[PET-OMat-S (machine-learned potential)] Ti₂CoCu (#123) (remark: without LO-TO splitting): highest optical phonon frequency at Γ = 264 cm^-1
[DFT-PBE] MgZnO₂ (#156), +1.2% uniaxial strain parallel to [0001] (remark: without LO-TO splitting): highest optical phonon frequency at Γ = 514 cm^-1
[PET-OMAD-S+D3(BJ) (machine-learned potential)] W₂MoSi₆ (#21) (remark: without LO-TO splitting): highest optical phonon frequency at Γ = 432 cm^-1
[PET-OMat-S (machine-learned potential)] Ag5In3Bi4 (Pmm2) (remark: without LO-TO splitting): highest optical phonon frequency at Γ = 124 cm^-1
[DFT-PBEsol] hexagonal delafossite ScCuO₂, +2.4% biaxial strain parallel to (10-10), zero out-of-plane strain (remark: without LO-TO splitting): highest optical phonon frequency at Γ = 677 cm^-1
[DFT-PBE] TiMoRe₂ (#225), biaxial ε∥ = -3%, (110) plane (remark: without LO-TO splitting): highest optical phonon frequency at Γ = 310 cm^-1
[DFT-PBE] magnesium orthogermanate (#164), +1% biaxial strain parallel to (0001), zero out-of-plane strain (remark: without LO-TO splitting): highest optical phonon frequency at Γ = 739 cm^-1; vs lab value: unstrained Mg2GeO4 (Fd-3m): highest zone-centre phonon 777 cm⁻¹ (powder, Raman)
[LAK] antifluorite dirubidium sulfide (remark: without LO-TO splitting): highest optical phonon frequency at Γ = 155 cm^-1